Simulation summary

compound; space group; case; theory; remark; volume per atom [Å³/atom]; experiment
W3Fe; No. 225; -; r2SCAN meta-GGA; not the ground state; 15.0; -
TiCuZn; No. 194; -; r2SCAN meta-GGA; -; 13.9; -
Mo2Ge; No. 139; -; HSE06 hybrid DFT; -; 14.9; -
SrCO3; No. 160; +1% axial strain in the [1-100] direction; MACE-MPA-0 (machine-learned potential); -; 13.7; unstrained SrCO3 (Pnma): volume = 12.95 Å³/atom (diffraction)
ordered GeS0.2Se0.6Te0.2; No. 160; -; HSE06 hybrid DFT; -; 23.6; -
rock-salt GaN; No. 225; +1% axial strain in the [001] direction; PET-OMAD-S (machine-learned potential); -; 9.4; unstrained GaN (P63mc): volume = 11.52 Å³/atom (diffraction)
CuAu-ordered Ga0.5Al0.5N; -; at 4 GPa; DFT-LDA; -; 10.5; -
η-Ti3N2; -; at 20 GPa; HSE12; -; 10.1; -